Simulation summary

WMoO6 (P21, monoclinic) by DFT (PBEsol) → unit-cell parameter a 3.904 Å, lattice parameter b 7.597 Å, c-axis lattice parameter 7.379 Å, crystallographic density Dx 5.703 g cm⁻³, mean nearest-neighbor separation 1.778 Å, interaxial angle β in the conventional cell 90.02 °
Nb2CN (Pmm2, orthorhombic), neutral nitrogen vacancy (VN), pure-element reservoirs, 32-atom supercell by DFT (PBEsol) → formation energy E_f 3.55 eV
indium gallium zinc oxide (ZnInGaO4) (R3m, rhombohedral), neutral gallium vacancy (VGa), supercell of 28 atoms by DFT (PBEsol) → M_tot per cell 3 μB, maximum atom-resolved spin moment 0.379 μB
L11 NiCu (R-3m), (10-10) surface, 4.3 Å film by DFT (PBEsol) → net magnetic moment μ 0.22 μB per atom
Sn2Pb3Si3(11-20) surface (P3m1, trigonal), slab thickness = 6.6 Å by DFT (r2SCAN) → WF 4.34 eV
manganese distannide (MnSn2) (I4/mcm, tetragonal), (101) face, slab thickness = 6.2 Å by DFT (PBEsol) → N(E) within ~0.2 eV of EF 0.773 states/eV per atom, degree of spin polarisation around EF -24.94 %, maximum atom-resolved spin moment 2.744 μB
MgInAlO4(11-20) surface (R3m, rhombohedral), slab thickness = 4.9 Å by DFT (PBEsol) → surface energy γ 1.36 J/m^2
Mg3CuO4 (Pm-3m, cubic), neutral copper vacancy (VCu), pure-element reservoirs, 32-atom supercell by AM05 (remark: doubtful: it includes the strain energy of another functional's geometry) → formation energy E_f 0.45 eV
Ta2Mo8Ge3Si3 (C2, monoclinic) by DFT (r2SCAN) → N(E) within ~0.4 eV of EF 0.616 states/eV per atom
Ni4AuCuSn2 (R-3m, rhombohedral), neutral nickel-on-tin antisite defect (NiSn), supercell of 32 atoms by DFT (r2SCAN) → N(E) within ~0.4 eV of EF 0.652 states/eV per atom
Ag3In (P-6m2, hexagonal) by DFT (PBE) → mean atomic volume 19.5 Å³ per atom; vs experimental value: Ag3In (Pm-3m): volume = 17.79 Å³/atom (diffraction)
In2GeSiO7 (Cm, monoclinic), substitutional nitrogen impurity at the oxygen site (NO) (site 3 of 5), site fraction 1/21 by DFT (PBEsol) → unit-cell parameter a 6.656 Å, lattice parameter b 8.786 Å, c-axis lattice parameter 4.867 Å, ⟨d⟩ from the doped site to its 2 NNs 1.726 Å, ΔV/V (per-atom volumes) 1.019 %
WMoGe2Si2 (C2/m), (110) surface, 12.0 Å film by DFT (PBEsol) → surface energy γ 2.06 J/m^2
monoclinic sodium hydroxide by HSE06+D3(BJ)-ATM → theoretical width of the largest electronic gap close to EF 4.826 eV, theoretical E_LUMO − E_HOMO 4.826 eV
SrTiGeO5 (P21/c, monoclinic), neutral oxygen vacancy (VO) (site 3 of 5), pure-element reservoirs, 32-atom supercell by DFT (r2SCAN) (remark: doubtful: it includes the strain energy of another functional's geometry) → formation energy E_f 3.81 eV
Zn2PBr (P3m1) by DFT (r2SCAN) (remark: doubtful) → theoretical width of the largest electronic gap close to EF 0.265 eV
hcp Tb (P63/mmc), (0001) surface, 5.6 Å film by DFT (PBEsol) → net magnetic moment μ 6.23 μB per atom
GeBiScTe4, neutral scandium vacancy (VSc) in a sheet, supercell of 28 atoms by hybrid DFT (HSE06) (remark: doubtful: the cell, or its vacuum, may be too small for this result) → ionisation energy 5.66 eV
ε-gallium selenide, substitutional germanium impurity at the gallium site (GeGa) (site 1 of 2), site fraction 1/16 by SevenNet-0 (machine-learned potential) (remark: doubtful: it includes the strain energy of another functional's geometry) → ΔE_sub 0.63 eV
BaMgGe, (100) film, about 12 Å thick, with In for the outermost Mg by DFT (r2SCAN) → N(E) within ~0.2 eV of EF 0.365 states/eV per atom
InGaAsSb(11-20) surface (R3m, rhombohedral), slab thickness = 8.8 Å by DFT (r2SCAN) → EA 3.90 eV
RuPt2 (Immm, orthorhombic), neutral platinum-on-ruthenium antisite defect (PtRu), supercell of 27 atoms by MS2 → N(E) within ~0.4 eV of EF 1.337 states/eV per atom
ThPdSn (F-43m, cubic), substitutional arsenic impurity at the tin site (AsSn), x_As = 12.5% by DFT (r2SCAN) → theoretical width of the largest electronic gap close to EF 0.361 eV, theoretical E_LUMO − E_HOMO 0.000 eV
Zr3VC2N2 (C2/m, monoclinic) by DFT (PBE) → N(E) within ~0.4 eV of EF 0.362 states/eV per atom